Simulation summary

DFT (r2SCAN) run on La3NaSe5 (space group P63/mcm, #193) finished: V/N = 26 Å³/atom
DFT (r2SCAN) run on NaCeTe2 (space group I41/amd) finished: V/N = 34 Å³/atom
DFT (r2SCAN) run on monoclinic V6C5 (space group C2/m, #12) finished: V/N = 10 Å³/atom; vs measured: V6C5 (P3112): volume = 9.79 Å³/atom (diffraction)
r2SCAN+rVV10 run on AuTe2Cl (space group Cmcm, #63) finished: V/N = 27 Å³/atom; vs measured: volume = 26.16 Å³/atom (diffraction)
DFT (r2SCAN) run on Cu4K3F12 (space group I4mm, #107) finished: V/N = 13 Å³/atom
r2SCAN+U run on MnPdF6 (space group R-3) finished: V/N = 13 Å³/atom
DFT (PBE) run on potassium thioantimonate (space group I-43m, #217) finished: V/N = 30 Å³/atom; vs measured: K3SbS4 (Cmc21): volume = 29.12 Å³/atom (diffraction)
hybrid DFT (HSE06) run on Bi2LuO4Cl (space group P4/mmm, #123) finished: V/N = 16 Å³/atom; vs measured: volume = 16.18 Å³/atom (diffraction)